Task: estimate the DFT (PBEsol) result for Zr substituting for Ti in Ti2Nb3Ge3 [P63/mcm] (1 in 8).
Answer: substitution energy E$_{sub}$ 0.5 eV

Q: What does DFT-LDA give for orthorhombic Pt$_{4}$MoNb [Pmmm]?
A: The D(E) averaged from about 0.4 eV below to about 0.4 eV above E$_{F}$ is 0.599 states/eV per atom.

Task: estimate the MACE-MPA-0 (machine-learned potential) result for tetragonal Co$_{2}$SrN$_{2}$(100) [I4/mcm] (12.0 Å thick layer).
Answer: γ$_{surf}$ 1.5 J/m^2

Q: What does DFT (r2SCAN) give for the (001) surface of Rh8Ni [I4/mmm] (3.8 Å film)?
A: The E$_{vac}$ − E$_{F}$ is 5.2 eV.

Q: What does r2SCAN+D4 give for Br incorporated on the F sublattice in a sheet of copper(III) fluoride (on 1 of 24 sublattice sites)?
A: The theoretical maximum gap around the Fermi energy is 0.844 eV and the theoretical energy gap between occupied and unoccupied states is 0.844 eV.

Task: estimate the hybrid DFT (HSE06) result for Cu incorporated on the Fe sublattice in tetragonal FeBe$_{12}$ [I4/mmm] (on 1 of 4 sublattice sites).
Answer: substitution energy E$_{sub}$ -0.2 eV

Q: What does HISS give for the (100) surface of Na2PtSe2 [Cmc21] (7.4 Å film)?
A: The IP is 5.0 eV.

Task: estimate the hybrid DFT (HSE06) result for tetragonal magnesium acetylide(110) [P4$_{2}$/mnm] (13.9 Å thick layer).
Answer: electron affinity (EA) 3.6 eV

Task: estimate the DFT (r2SCAN) result for a (11-20)-oriented slab of Al$_{2}$CoTi (thickness ≈ 8 Å, indices referred to the ordered cell) (remark: doubtful: the run may have ended in a false, metastable or unconverged electronic or spin state).
Answer: magnetic moment per atom 0.5 μ_B/atom

Task: estimate the DFT (PBEsol) result for Al incorporated on the Ge sublattice (site 2 of 2) in tetragonal In$_{2}$Mg$_{3}$Ge$_{3}$N$_{8}$ [P-4] (on 1 of 6 sublattice sites).
Answer: net magnetic moment of the simulation cell (spin only) 1 Bohr magnetons and maximum atom-resolved spin moment 0.092 Bohr magnetons

When CoFe0.5Al0.5 (Pm-3m) is measured, the ordered moment is 2.68 μB (film, 10 nm, for Fe, 300 K, XMCD sum rules).
Task: estimate the DFT-LDA result for L21 AlFeCo$_{2}$.
Answer: D(E) averaged from about 0.4 eV below to about 0.4 eV above E$_{F}$ 0.688 states/eV per atom, spin polarization near the Fermi level -35.24 % and maximum atom-resolved spin moment 2.603 Bohr magnetons

Task: estimate the DFT (r2SCAN) result for tetragonal In$_{6}$Rh [P4/mmm] (remark: doubtful: the k-mesh, or the interpolation on it, may be too coarse).
Answer: lattice parameter a 4.576 angstrom and unit cell dimension c 8.014 angstrom

Task: estimate the DFT (r2SCAN) result for Pb incorporated on the Mg sublattice in tetragonal Au$_{5}$MgSr [I-4m2] (on 1 of 4 sublattice sites).
Answer: lattice parameter a 7.262 angstrom, unit cell dimension c 5.467 angstrom, average bond length at the dopant site (10 nearest neighbors) 3.021 angstrom and relative change in volume per atom 2.063 %

Q: What does DFT (PBEsol) give for the (10-10) surface of MgPd3Cu2 [P-3m1] (14.7 Å film)?
A: The γ$_{surf}$ is 1.9 J/m^2.

Task: estimate the hybrid DFT (HSE06) result for neutral interstitial Hf in tetragonal ZrHf$_{3}$O$_{8}$ [P-42m] (24-atom supercell).
Answer: largest host-atom relaxation distance 0.193 angstrom

Q: What does DFT (r2SCAN) give for tetragonal Pt$_{2}$ThB$_{2}$C(100) [I4/mmm] (5.7 Å thick layer)?
A: The D(E) averaged from about 0.2 eV below to about 0.2 eV above E$_{F}$ is 0.528 states/eV per atom.

Q: What does DFT (PBEsol) give for the (100) surface of ScAlO3 perovskite [Pnma] (10.4 Å film)?
A: The theoretical direct gap E$_{g}$,dir is 3.343 eV.

Task: estimate the DFT (r2SCAN) result for rhombohedral SnPd$_{4}$YMg$_{2}$ [R-3m].
Answer: D(E) averaged from about 0.4 eV below to about 0.4 eV above E$_{F}$ 0.311 states/eV per atom

Task: estimate the DFT (PBEsol) result for trigonal GaZn$_{2}$Sr$_{3}$ [P-3m1].
Answer: formation energy from the elements -0.2 eV per atom

Task: estimate the DFT-LDA result for Bi incorporated on the Sb sublattice in tetragonal Sc$_{2}$SbO$_{2}$ [I4/mmm] (on 1 of 5 sublattice sites).
Answer: D(E) averaged from about 0.4 eV below to about 0.4 eV above E$_{F}$ 0.132 states/eV per atom

Q: What does DFT (PBEsol) give for Hg incorporated on the Ga sublattice in D03 GaFe$_{3}$ (on 1 of 8 sublattice sites)?
A: The D(E) averaged from about 0.4 eV below to about 0.4 eV above E$_{F}$ is 0.992 states/eV per atom, the spin polarization near the Fermi level is -29.05 %, the net magnetic moment of the simulation cell (spin only) is 48.24 Bohr magnetons and the maximum atom-resolved spin moment is 2.455 Bohr magnetons.

Q: What does rVV10 give for a free-standing 2D crystal of monoclinic GaBNP [C2/m] (2 monolayers)?
A: The IP is 5.5 eV.

Q: What does hybrid DFT (HSE06) give for Zn incorporated on the In sublattice in hexagonal SnInTi$_{4}$C$_{2}$ [P-6m2] (on 1 of 4 sublattice sites)?
A: The D(E) averaged from about 0.4 eV below to about 0.4 eV above E$_{F}$ is 0.296 states/eV per atom.

Q: What does DFT (PBEsol) give for monoclinic Ag$_{8}$AuPt$_{2}$ [C2/m] (remark: without LO-TO splitting)?
A: The maximum zone-center phonon frequency (no LO-TO splitting) is 173 1/cm.

Q: What does DFT (PBEsol) give for tetragonal PdTa$_{5}$ [P4/mmm]?
A: The lowest ω$_{opt}$(Γ) (< 0 if imaginary) is 72.41 1/cm.

Task: estimate the r2SCAN+rVV10 result for rhombohedral Ti$_{2}$CAs [R-3m].
Answer: D(E) averaged from about 0.4 eV below to about 0.4 eV above E$_{F}$ 0.536 states/eV per atom

Q: What does r2SCAN+SOC give for La6SbTe3S2 [C2/m] (remark: doubtful: it includes the strain energy of another functional's geometry)?
A: The formation energy from the elements is -2.0 eV per atom.

Task: estimate the r2SCAN+SOC result for Ta substituting for Au in β-Ti3Au [Pm-3n] (1 in 8) (remark: doubtful: it includes the strain energy of another functional's geometry).
Answer: substitution energy E$_{sub}$ 2.4 eV

Q: What does HSE12 give for tetragonal Ga$_{3}$Co$_{4}$Ge(110) [P4/mmm] (8.0 Å thick layer)?
A: The magnetic moment per atom is 0.8 μ_B/atom.

Q: What does MS0 give for a neutral F interstitial in Cd3S2Se [P63mc] (36-atom cell)?
A: The theoretical maximum gap around the Fermi energy is 1.391 eV and the theoretical energy gap between occupied and unoccupied states is 0.000 eV.

Task: estimate the hybrid DFT (HSE06) result for tetragonal TlHF$_{2}$(100) [I4/mcm] (5.9 Å thick layer).
Answer: theoretical direct gap E$_{g}$,dir 4.998 eV

Q: What does DFT (PBEsol) give for cesium sodium iron chloride double perovskite [Fm-3m]?
A: The magnetic moment per atom is 0.5 μ_B/atom.